| Compound | Space group | Case | Theory | Result | observed |
|---|---|---|---|---|---|
| Ga₁₂HgCs₄Sb₆P₄ | I4̄2m, tetragonal | - | r2SCAN | ρ 5.67 g cm⁻³; decomposition energy ΔEd (compound minus competing phases) 68 meV per atom; cohesion energy 2.80 eV per atom | - |
| TeO₂ (tellurium(IV) oxide) | Pa3̄, cubic | - | r2SCAN | mean atomic volume 13.1 Å^3/atom | TeO2 (P41212): volume = 14.70 Å³/atom (diffraction) |
| Be₂Zn₃S₅ | I4̄m2, tetragonal | - | HSE06 | calculated smallest valence-to-conduction band separation at the same k-point 3.88 eV; ρ 3.54 g cm⁻³; decomposition energy ΔEd (compound minus competing phases) 40 meV per atom | - |
| YSi₃O | P3̄m1, trigonal | temperature: 300 | r2SCAN | maximum directional lattice thermal conductivity at 300 K from the Boltzmann transport equation with r2SCAN 20.32 W m⁻¹ K⁻¹; isotopically pure average lattice thermal conductivity at 300 K (r2SCAN, BTE) 15.59 W m⁻¹ K⁻¹; four-phonon contribution to the total scattering rate of heat-carrying phonons at 300 K (BTE, r2SCAN) 4.4 %; cutoff MFP giving half of the total lattice thermal conductivity at 300 K by the BTE with the r2SCAN meta-GGA 37.3 nm; lattice thermal conductivity along the a axis at 300 K from the Boltzmann transport equation with r2SCAN 20.32 W m⁻¹ K⁻¹; phonon thermal conductivity along b at 300 K from r²SCAN Boltzmann transport calculations 20.32 W m⁻¹ K⁻¹ | - |
| GaZr2NbO8 | I-42m | - | DD-r2SCANH with spin-orbit coupling | lowest direct band-to-band transition energy minus band gap in DD-r2SCANH 0.16 eV | - |
| LiCoB4 | Pbam | - | r2SCAN | rigidity modulus 132 GPa; E-modulus 321 GPa | - |
| SnBaS₃ | Pnma, orthorhombic | - | r2SCAN | calculated band gap 1.19 eV | - |
| Nb8InSb | R-3m | (0001) surface | r2SCAN | work function Φ 4.19 eV | - |